hybrid DFT (HSE06) gives FNb2O7Sb (#65) (biaxially strained by -3% in the (001) plane) an atomic volume of 11.2 Å3/atom.
r²SCAN+rVV10 predicts that N-niobium pentoxide (#12) has an atomic volume of 14.0 Å3/atom. Measurements on Nb2O5 (C2/c) find a volume of 11.91 Å³/atom (diffraction).
DFT (r2SCAN) gives chromium gallium carbide MAX phase (#194) (biaxially strained by -2% in the (0001) plane) an atomic volume of 10.7 Å3/atom.
hybrid DFT (HSE06) gives Hf2Ru6Sc3Ta (#65) an atomic volume of 16.3 Å3/atom.
DFT-PBEsol gives CoGe2Mn3V2 (#160) an atomic volume of 11.4 Å3/atom.
DFT-PBEsol gives Ba4Br2ClGe2IN4 (#1) an atomic volume of 27.8 Å3/atom.
SevenNet-0+D3(BJ) (machine-learned potential) predicts that Br4KSb (#12) has an atomic volume of 34.1 Å3/atom.
DFT-PBEsol gives scandium bismuthide (#198) an atomic volume of 24.7 Å3/atom.
hybrid DFT (HSE06) gives Mg2PbHg4Te7 (R3m) an atomic volume of 36.4 Å3/atom.
hybrid DFT (HSE06) gives FNa3Te (#221) (biaxially strained by +1.5% in the (001) plane) an atomic volume of 21.1 Å3/atom.
DFT-PBEsol gives CoCrRhSe4 (#8) (parallel (FM) spin order) an atomic volume of 16.7 Å3/atom.
DFT-PBEsol predicts that MoFe2Pt3 (P4/mmm) has an atomic volume of 13.9 Å3/atom.
rMS-RPBEl predicts that Ir4Zn3In3 (P2/m) (remark: doubtful: the cell isn't fully relaxed) has an atomic volume of 17.6 Å3/atom.
PET-OMAD-S (machine-learned potential) predicts that Au2PbSn3Sr3 (#1) (P1 ordering, 50% unlike pairs) has an atomic volume of 28.2 Å3/atom.
rVV10 gives C6H6O7 (P212121) (at 0.5 GPa) an atomic volume of 9.1 Å3/atom. In the lab, C6H6O7 (P212121) at ambient pressure shows a volume of 9.64 Å³/atom (292 K, diffraction).
DFT-PBEsol predicts that LaOTe (#64) (biaxially strained by +0.5% in the (001) plane) has an atomic volume of 23.0 Å3/atom.